Compound; Space group; System; Theory; Result; expt.
Pd3V; Fmmm, no. 69; -; MEAM (force field); cell volume per atom 14.5 Å³ per atom; Pd3V (I4/mmm): volume 14.34 Å³/atom (diffraction)
IrTi; P4/mmm, no. 123; uniaxial strain ∥ [110]: -1.6%; DFT (PBEsol); cell volume per atom 14.5 Å³ per atom; unstrained IrTi (P4/mmm): volume 15.21 Å³/atom (diffraction)
ordered Hg0.2Zn0.8S0.4Te0.6; Cm, no. 8; -; DFT (r2SCAN); directional harmonic mean hole mass ⟨1/m_h*⟩⁻¹ 0.224 m0; -
Hf3Ti3Ni4Zn2; I4mm; I4mm order with 78% unlike pairs; OFR2; calculated band gap 0.00 eV; -
spinel ZnGa2O4; Fd-3m; -; hybrid DFT (HSE06); "calculated lowest direct bandgap 4.548 eV; directional harmonic mean hole mass ⟨1/m_h*⟩⁻¹ 1.489 m0"; -
Li3NbS3Se; R3m, no. 160; -; DFT (PBEsol); heat of formation -1.09 eV/atom; -
V5Ru4Pt; P4/mmm; -; DFT (r2SCAN); cell volume per atom 13.8 Å³ per atom; -
BaO6SbV; P312, no. 149; -; DFT (PBEsol); median of the energy distribution of optical transitions 5.963 eV; -